Task: estimate the r²SCANh result for TlAgZn14S16 [Cm, #8].
Answer: volume 20.3 Å³ per atom

Task: estimate the DFT (r2SCAN) result for La2CoScO6 [P21/c, #14].
Answer: volume 12.0 Å³ per atom

Task: estimate the DFT (r2SCAN) result for SrLa2ZnO5 [I4/mcm, #140].
Answer: volume 14.8 Å³ per atom

Task: estimate the HSEsol result for CdZn3Te4 [P-43m].
Answer: volume 29.4 Å³ per atom

Q: What does hybrid DFT (HSE06) give for Sr2HfO4 [Pbca]?
A: The volume is 15.2 Å³ per atom.

Q: What does r²SCAN+rVV10 give for CsHf2Zr2N5 [P-3m1, #164]?
A: The volume is 13.9 Å³ per atom.

Task: estimate the r²SCANh result for Te2O5 [P21, #4].
Answer: volume 14.1 Å³ per atom
As measured, it has a volume of 13.85 Å³/atom (diffraction).

Task: estimate the DFT (r2SCAN) result for Zr2AlN [P63/mmc, #194].
Answer: volume 16.4 Å³ per atom

Q: What does DFT (r2SCAN) give for ZrTi2N3 [Fddd, #70]?
A: The volume is 10.4 Å³ per atom.

Q: What does DFT (r2SCAN) give for Zn4P6ON12 [I-43m, #217]?
A: The volume is 11.2 Å³ per atom.

Task: estimate the r²SCAN+U result for AgAuV2O6 [Cmcm].
Answer: volume 16.3 Å³ per atom

Q: What does DFT (r2SCAN) give for CdSb2O6 [P42/mnm, #136]?
A: The volume is 12.3 Å³ per atom.

Task: estimate the r²SCAN+rVV10 result for bixbyite In2O3 [Ia-3, #206].
Answer: volume 13.0 Å³ per atom
Measurements on it find a volume of 12.94 Å³/atom (diffraction).

Task: estimate the DFT (r2SCAN) result for Co3OsIr2 [Amm2, #38].
Answer: volume 12.5 Å³ per atom

Task: estimate the r²SCANh result for Cu16Mg7PdSi8Se24S8 [Cm].
Answer: volume 20.9 Å³ per atom

Q: What does r²SCAN+rVV10 give for Tm4Y3P3S6 [P31m, #157]?
A: The volume is 23.7 Å³ per atom.

Task: estimate the r²SCAN+rVV10 result for NaGaTe2 [Fdd2, #43].
Answer: volume 31.3 Å³ per atom

Q: What does r²SCAN+U give for KLi8CuCo5Si5O20 [Pc, #7]?
A: The volume is 11.0 Å³ per atom.

Q: What does DFT (r2SCAN) give for Ba2Nb2O5N [Pmma, #51]?
A: The volume is 13.8 Å³ per atom.

Q: What does r²SCANh give for PbY8Ta3O21 [C2, #5]?
A: The volume is 13.4 Å³ per atom.

Q: What does DFT (r2SCAN) give for Mg4Mn4Fe3H22 [P-43m]?
A: The volume is 7.5 Å³ per atom.

Q: What does DFT (r2SCAN) give for Ba2Th3Sn3C [P63/mcm, #193]?
A: The volume is 31.2 Å³ per atom.

Task: estimate the DFT (r2SCAN) result for CuZr4Se4S4 [F-43m, #216].
Answer: volume 24.0 Å³ per atom

Task: estimate the r²SCAN+rVV10 result for Na2CaCu2Ge2Se6 [C2].
Answer: volume 24.1 Å³ per atom